Simulation summary

formula; space group; case; theory; remark; result; expt.
CdCuSSe; Pmm2; -; MACE-MPA-0 (machine-learned potential); -; average volume per atom 23 Å3/atom; -
PbSi5C5Sn; P3m1; -; TPSS; doubtful: it includes the strain energy of another functional's geometry; heat of formation 0.1 eV/atom; -
Co3Rh; R-3m; -; DFT (PBE); -; "orientationally averaged ρλ figure of merit 5.741 10⁻¹⁶ Ω m²; in-plane ρ_0 × λ (⊥ c) 5.405 10⁻¹⁶ Ω m²; (ρλ)_c 6.556 10⁻¹⁶ Ω m²"; -
ordered Hf0.75Ti0.25O2; P-4m2; -; GW (G0W0@PBE); -; theoretical E_g 3.9 eV; -
SiC; C2/m; -; DFT (PBEsol); -; "arithmetic mean of the Voigt and Reuss shear moduli 153.2 GPa; VRH Young's modulus 365.8 GPa; Poisson's ratio (Voigt–Reuss–Hill average) 0.194; longitudinal sound velocity v_l (polycrystalline) 11.41 km/s; transverse elastic wave velocity in the polycrystal 7.030 km/s; θ_D from the mean sound velocity 1047 K"; "SiC (phase not stated): shear modulus 170 GPa (polycrystal, 298 K), transverse speed of sound 7700 m/s (ceramic, hot-pressed), Debye temperature 1200 K (298 K); SiC (phase not stated, 4-layer polytype): Young's modulus 428 GPa (ceramic, 298 K, densified with 1.65 wt% Al at 2200 C, mixed 4H/6H/15R polytypes); SiC (α, P63mc): Poisson's ratio 0.16 (ceramic, sintered), longitudinal speed of sound 12200 m/s (ceramic)"
ordered PbS0.5Se0.5; -; two-dimensional (2D) nanosheet, biaxially strained in plane by +2%; DFT (r2SCAN); -; theoretical E_g 1.8 eV; -
NbWTe4; P-6m2; -; rev-vdW-DF2; -; average volume per atom 26 Å3/atom; -
TiNbCN; P4/mmm; -; DFT (r2SCAN); -; heat of formation -1.2 eV/atom; -
ordered Sn0.25Si0.75O2; Pmmm; -1% biaxial strain parallel to (001); rigid-ion Morse (force field); -; "E_strain 4.068 meV per atom; average in-plane stress (σ_xx + σ_yy)/2 (tensile > 0) -7.210 GPa"; -
ordered Ge0.5Si0.5O2; P2_1; +3% biaxial strain parallel to (001); HSE06@PBE; -; theoretical E_g 6.2 eV; -
Ti4S3SeTe4; P3m1; -; rev-vdW-DF2; -; heat of formation -1.1 eV/atom; -
Au2Bi2SnSb; Pmm2; -; DFT (PBEsol); -; density of electronic states g(E) within roughly 0.4 eV on either side of the Fermi level 0.350 states/eV per atom; -
ordered GaTe0.5Se0.5; P-3m1; under uniaxial strain of +1.5% in the [1-100] direction; r²SCAN+rVV10; -; frequency of the lowest Γ-point optical mode (negative values denote imaginary frequencies) 24.31 cm^-1; -
Co3Ir; P4/mmm; -; DFT-LDA; -; magnetic moment 1.1 μ_B/atom; -
CoAgBr2; R3m; -; DFT (PBEsol); doubtful; unit-cell edge length c 21.52 Å; -
Pb4SSe2Te; C2/m; -; DFT (PBEsol); -; average volume per atom 29 Å3/atom; -
CoPt; Pm-3m; -; LAK; -; magnetic moment 1.3 μ_B/atom; CoPt (L1_0, P4/mmm): saturation moment per atom 0.95 μB (sample only partially ordered, neutron diffraction)
YScAl2N4; P2/m; -; DFT (PBEsol); -; theoretical lowest direct band-gap energy E_dir 0.554 eV; -
SrCaZr2O6; Imm2; -; DFT (r2SCAN); -; theoretical E_g 4.3 eV; -
tetragonal perovskite PbVO3; -; without spin polarization; WC; doubtful: it includes the strain energy of another functional's geometry; energy relative to the solution obtained from ferromagnetic initial spins -188.7 meV per V atom; -
KAu5; P6/mmm; -; DFT (PBEsol); -; "theoretical density 13.65 g/cm3; average nearest-neighbor distance 2.855 Å; cell parameter a 5.674 Å; unit-cell edge length c 4.469 Å; mean distance d_avg of the 18 nearest atoms from the K site 3.499 Å"; a = 5.663, c = 4.483 Å (diffraction)
ordered Si0.5Ge0.5; Pmm2; +2.4% biaxial strain parallel to (001); mBJ; -; theoretical E_g 0.8 eV; Si0.5Ge0.5 (alloy, amorphous): optical gap 1.43 eV (film, hydrogenated a-Si,Ge:H, about 50 at.% Ge, magnetron sputtered, Tauc plot)
GaAl4PAs4; R3m; -1% biaxial strain in the (0001) plane; DFT (PBE); -; (0001) out-of-plane strain 0.486 %; -
W2MoReTe8; Pm; +1.6% biaxial strain parallel to (001); PBE+D3(BJ); -; average volume per atom 25 Å3/atom; -
ZrNiH2; Cmmm; -; DFT (PBEsol); -; "theoretical density 7.305 g/cm3; average nearest-neighbor distance 1.946 Å; cell parameter a 6.305 Å; unit-cell edge length c 2.916 Å; mean distance d_avg of the 5 nearest atoms from the Ni site 1.911 Å"; -
spinel MnFe2O4; Fd-3m; -; DFT (PBE); -; "cell parameter a 8.450 Å; theoretical density 5.079 g/cm3; average nearest-neighbor distance 1.952 Å; minimum first-shell distance around Mn 1.905 Å; maximum first-shell Mn–neighbour separation r_max 1.905 Å"; a = 8.52 Å (spinel, 298 K), density 5 g/cm³ (spinel, X-ray density)
ErCuNiSi2; I-4m2; -; MACE-MPA-0 (machine-learned potential); -; B_0 124 GPa; -
Pb4S2SeTe; -; two-dimensional (2D) nanosheet; SCAN; -; theoretical lowest direct band-gap energy E_dir 1.429 eV; -
RuCo2PtSi8; P4/mmm; -; DFT-LDA; doubtful: it includes the strain energy of another functional's geometry; heat of formation -0.5 eV/atom; -
BaAl2ZrO6; Imm2; -; DFT (PBE); -; electron effective mass m* 1.55 m_0; -
Bi2Te2ClI; P3m1; -; PET-OMAD-S+D3(BJ) (machine-learned potential); -; heat of formation -0.6 eV/atom; -
PbSi4C2Ge3; R3m; -1.2% biaxial strain parallel to (0001); rev-vdW-DF2; -; average volume per atom 17 Å3/atom; -